First-principles data

When CuPt-ordered In0.5Al0.5P (R3m) is calculated with GGA-PBEsol, the theoretical energy band gap is 1.30 eV. Experiment gives In0.5Al0.5P (zincblende random alloy, F-43m) a smallest direct gap of 2.6 eV (film, low-temperature optical absorption).
When a two-dimensional (2D) nanosheet of BN (boron nitride) (P-6m2) (number of layers: 4) is calculated with PBE0@PBE, the theoretical energy band gap is 6.37 eV. Experiment gives BN (P-6m2) an optical gap of 6.1 eV (film, 1 layer, 10 K, deep-UV reflectance and photoluminescence).
When the (11-20) facet of InGaS3 (indium gallium sulfide) (R3c) (thickness t = 9.5 Å) is calculated with HSE06@PBE, the theoretical energy band gap is 1.92 eV. Experiment gives bulk InGaS3 (P61) a band gap of 2.73 eV (imaging spectroscopic ellipsometry).
When rock-salt BaTe (Fm-3m) is calculated with HSE, the theoretical energy band gap is 2.33 eV.
We ran LDA on KNaTiO3 (potassium sodium titanium oxide) (C2/c) and found that its theoretical energy band gap is 3.62 eV.
When α-lead fluoride (Pnma) is calculated with PBE0@PBE, the theoretical energy band gap is 6.32 eV. In the lab, PbF2 (phase not stated) shows a band gap of 5.8 eV (300 K).
When InGaO3 (R3c) is calculated with RPBE, the theoretical energy band gap is 1.84 eV. Measurements on InGaO3 (β-Ga2O3 type, C2/m) find a band gap of 3.3 eV (approximate).
We ran GGA-PBEsol on the (11-20) facet of Y2ScInN4 (yttrium scandium indium nitride) (R-3m) (thickness t = 8.3 Å) and found that its theoretical energy band gap is 0.62 eV.
We ran HSE06@PBE on the (10-10) facet of intermetallic NaBaBi (P-62m) (thickness t = 14.8 Å) and found that its theoretical energy band gap is 0.81 eV.
When Al2InPAs2 (I-4m2) is calculated with revTPSS, the theoretical energy band gap is 1.38 eV.
When a two-dimensional (2D) nanosheet of α-tin monoxide (number of layers: 3) is calculated with rev-vdW-DF2, the theoretical energy band gap is 0.72 eV. In the lab, SnO (P4/nmm) shows an optical gap of 4.2 eV (nanostructure, 1 layer, electron energy-loss onset).
We ran PBE+D3 on a two-dimensional (2D) nanosheet of ordered Sn0.5Ge0.5Se2 (P2/m) (number of layers: 2) (remark: doubtful: so small a gap may close between the k-points) and found that its theoretical energy band gap is 0.02 eV.